First-principles data

Formula, Symmetry, Case, Method, Remark, Result, experiment
trigonal Al2GaN3, P3m1, "-3% uniaxial strain along [0001], other dimensions held", PBEsol+D3, -, computed smallest valence-to-conduction band gap at the same k-point 3.400 eV, "Al2GaN3 (alloy, P63mc): band gap 4.87 eV (film, optical transmittance and reflectance)"
rhombohedral SeZn, R3m, +2% biaxial strain in the (0001) plane, Stillinger-Weber (force field), without LO-TO splitting, top zone-centre optical mode 331 cm⁻¹, "unstrained SeZn (zinc blende, F-43m): highest zone-centre phonon 205 cm⁻¹ (powder, 300 K, Raman scattering)"
In4GaN2Sb3, R3m, -, PBEsol, -, ΔH_f 0.25 eV per atom, -
rhombohedral C2Ge2Si5Sn, R3m, -, optB88-vdW, -, average volume per atom 18.3 A^3/atom, -